How well do first-principles methods describe K3WOS3Cl (Pca21)?

Volume. Calculations give 26.2 Å³/atom with r2SCAN+rVV10. Experiment gives 27.15 Å³/atom (diffraction).